Calculated properties

At the DFT (LDA) level, In5GaN3As3 (P3m1) (remark: doubtful: it includes the strain energy of another functional's geometry) shows a formation energy of 0.2 eV/atom.
At the WC level, SrNbO3 (P63mc) (at 15 GPa) (remark: doubtful: the k-mesh, or the interpolation on it, may be too coarse) shows a density of states within about 0.2 eV of the Fermi level of 0.132 states/eV per atom.
At the DFT-HSE06 level, MgCdPbSnTe4 (P2/m) shows a calculated band gap of 0.0 eV.
At the r2SCAN+rVV10 level, C4H5BrClN3 (P-1) ((001) biaxial strain, ε = +4.5%) shows a volume of 12 Å³/atom. As measured, unstrained C4H5BrClN3 (P-1) has a volume of 11.97 Å³/atom (158 K, diffraction).